Computed values

formula  symmetry  case  functional  remark  result  experimental value
zinc oxide (ZnO)  I4/mmm, tetragonal  Fe at the Zn position, 6.25% Fe doping, -0.8% biaxial strain in the (001) plane  GGA-PBEsol  doubtful: the moment doesn't fit the electron count, so bands are partly filled on this k-mesh  calculated largest energy gap near the Fermi level 0.273 eV; calculated E_gap (HOMO-LUMO) 0.000 eV  undoped ZnO (P63mc): band gap 3.37 eV (powder, 10 K, photoluminescence)
GeSiO4  Pmn21  (100) surface, 4.1 Å film  PBE0@PBE  -  VBM depth below vacuum 8.89 eV  -
indium gallium selenide (InGaSe2)  -  nanosheet  rSCAN  -  electron affinity (EA) 4.30 eV  -
intermetallic NiZnAl4  I422, tetragonal  Cd at the Zn position, 1-in-4 replacement  GGA-PBEsol  -  lattice parameter a 6.089 Å; c 4.842 Å; mean dopant–neighbour distance over the 10 closest atoms 2.633 Å; lattice volume change on a per-atom basis 2.704 %  -